Simulation summary

Gd2Co2NiSi5 (C2/c); PBE+U; magnetic moment 0.00 μB/atom
CoCO3 (R-3c), +1.5% uniaxial strain along [0001]; GGA-PBEsol; magnetic moment 0.00 μB/atom
MoTe2 (Pa-3); rev-vdW-DF2; magnetic moment 0.67 μB/atom
PtMnLi<sub>2</sub>O<sub>4</sub> (P2/c); r2SCAN meta-GGA; magnetic moment 0.00 μB/atom
Ru<sub>2</sub>SrBaO<sub>6</sub> (Imm2), (001) biaxial strain, ε = +2%; WC; magnetic moment 0.33 μB/atom
rock-salt NiO; GGA-PBE (remark: not the ground state); magnetic moment 0.97 μB/atom
FeNi2TeO6 (R3); GGA-PBE (remark: not the ground state); magnetic moment 0.81 μB/atom
Li6V2O7 (C2/m); PBE+U; magnetic moment 0.00 μB/atom
Nb6Ni16Ge7 (Fm-3m); GGA-PBE; magnetic moment 0.00 μB/atom
Fe2Co3Pt3 (P4mm); GGA-PBE; magnetic moment 1.43 μB/atom
MnFeNi6 (P4/mmm); r2SCAN meta-GGA; magnetic moment 1.37 μB/atom
RuMnAs (P-62m); GGA-PBEsol; magnetic moment 1.30 μB/atom [measured: saturation moment per atom 1.3 μB (Fe2P type)]
VKOTe (Pmm2); DFT-LDA; magnetic moment 0.59 μB/atom
Cd4Mn2Se3Te3 (Pm), -3.6% biaxial strain in the (001) plane; RPBE; magnetic moment 0.83 μB/atom
Mn<sub>2</sub>CaSb<sub>2</sub> (P-3m1), at 6 gigapascals; GGA-PBE; magnetic moment 0.00 μB/atom
α-MnSO<sub>4</sub>, moments aligned ferromagnetically; r2SCAN+rVV10; magnetic moment 0.83 μB/atom
VBaSe<sub>3</sub> (P6<sub>3</sub>/mmc), moments aligned ferromagnetically; WC; magnetic moment 0.18 μB/atom
CuCo (P-6m2), (10-10) biaxial strain, ε = +0.75%; GGA-PBEsol; magnetic moment 0.78 μB/atom
CdCoO2 (R-3m), +3.6% biaxial strain in the (0001) plane; LDA (VWN); magnetic moment 0.76 μB/atom
BaYMn2O5 (#123); GGA-PBEsol (remark: not the ground state); magnetic moment 0.88 μB/atom [measured: BaYMn2O5 (P4/nmm): saturation moment per atom 0.1056 μB (powder, magnetization)]
Co<sub>5</sub>IrMoTa (Amm2), (001) biaxial strain, ε = +2%; r2SCAN meta-GGA (remark: doubtful); magnetic moment 0.47 μB/atom
Ni<sub>3</sub>Pd (C2/m); PW91; magnetic moment 0.59 μB/atom [measured: Ni0.75Pd0.25 (alloy, Fm-3m): saturation moment per atom 0.59 μB]
Fe<sub>3</sub>PtSiS<sub>2</sub> (R-3m), in the unit cell of PtCo<sub>3</sub>SiS<sub>2</sub>; GGA-PBE; magnetic moment 0.77 μB/atom
W<sub>2</sub>VTlO<sub>8</sub> (Imma); PBE+U; magnetic moment 0.00 μB/atom
Cr<sub>4</sub>MgTe<sub>8</sub> (R-3m); DFT-LDA; magnetic moment 0.84 μB/atom
Ba4AlFeNb2O12 (Amm2), +4.5% uniaxial strain along [010]; vdW-DF-cx; magnetic moment 0.25 μB/atom
Fe2O3 (R-3c), +1.5% uniaxial strain along [1-100]; GGA-PBE; magnetic moment 0.40 μB/atom [measured: unstrained Fe2O3 (α (hematite), R-3c): saturation moment per atom 0.002 μB (in a saturating field, along perpendicular to [111], weak ferromagnetic moment of canted antiferromagnet)]
AlTiO3 (R3c, rhombohedral), uniaxial strain ε = +3% along [1-100]; GGA-PBEsol; magnetic moment 0.20 μB/atom
NiCo<sub>2</sub>Fe (P4/mmm); r2SCAN meta-GGA; magnetic moment 1.76 μB/atom
SnZnNiCo (P4mm), (001) biaxial strain, ε = +1.2%; DFT-LDA; magnetic moment 0.12 μB/atom
PdCo<sub>2</sub> (P-3m1), [0001] axis strained uniaxially by +0.75%; GGA-PBEsol; magnetic moment 1.27 μB/atom
FeCdC<sub>2</sub>O<sub>6</sub> (R-3); PBEsol+U; magnetic moment 0.40 μB/atom